Computed values

IrTe₂ (No. 12) (biaxial ε∥ = +2%, (001) plane) was studied in DFT-r2SCAN, where its average volume per atom equals 24.7 Å^3/atom. Experiment gives unstrained IrTe2 (C2) a volume of 23.77 Å³/atom (100 K, diffraction). Within EAM (force field), CoFe (No. 74) is found to have an average volume per atom of 11.3 Å^3/atom. As measured, CoFe (Pm-3m) has a volume of 11.66 Å³/atom (diffraction). Within DFT-PBE, Ru2FeV (Fm-3m) is found to have an average volume per atom of 13.4 Å^3/atom. Within PET-OMat-S (machine-learned potential), AgHgAsS₃ (No. 9) (biaxial ε∥ = +0.5%, (001) plane) is found to have an average volume per atom of 23.7 Å^3/atom. Measurements on unstrained AgHgAsS3 (Cc) find a volume of 21.86 Å³/atom (diffraction).